DFT results

Crystal	Space group	Case	Functional	Remark	Highest-frequency Γ mode without LO–TO splitting [cm⁻¹]	measured
wurtzite zinc sulfide	P6₃mc, no. 186	-	PBEsol	without LO-TO splitting	337	ZnS (F-43m): highest zone-centre phonon 277 cm⁻¹ (Raman scattering at room temperature)
indium arsenide	-	ε = +1.5% along [111], all other strain components zero	PBEsol	without LO-TO splitting	204	unstrained InAs (F-43m): highest zone-centre phonon 221.8 cm⁻¹ (polycrystal, 295 K, micro-Raman)
Zr₂FeAu₃	R3̄m, no. 166	-	EAM (force field)	without LO-TO splitting	233	-
YAlPAs	R3m	-	PET-OMAD-S (machine-learned potential)	without LO-TO splitting	398	-
L12 Pd3Fe	Pm-3m	-	PBEsol	without LO-TO splitting	225	-
lithium metathioborate	R3m, no. 160	using the LiBSe₂ cell parameters	PBE	without LO-TO splitting	890	-
δ2-molybdenum mononitride	-	-3% strain applied along the [11̄00] axis	PBE	without LO-TO splitting	619	-
K2CuNbO4	P-6m2	-	MACE-MPA-0 (machine-learned potential)	without LO-TO splitting	795	-
PbNbO₃	Pm3̄m, no. 221	-	SevenNet-l3i5 (machine-learned potential)	without LO-TO splitting	471	-
MoSeTe	P6̄m2, no. 187	+0.75% strain applied along the [11̄00] axis	PBE+D3(BJ)	without LO-TO splitting	336	-
ordered Hg₀.₅Zn₀.₅S	P3m1, no. 156	-	PET-OMAD-S (machine-learned potential)	without LO-TO splitting	324	-
zinc germanium nitride	P6̄m2, no. 187	-	PBE+D3(BJ)	without LO-TO splitting	659	ZnGeN2 (Pna21): highest zone-centre phonon 785.9 cm⁻¹ (single crystal, polarized micro-Raman)